DFT results

Q: What does vdW-DF-cx give for monoclinic C7H4NiO2S7 [C2/c]?
A: The volume is 14.2 Å³ per atom.
In the lab, it shows a volume of 15.38 Å³/atom (diffraction).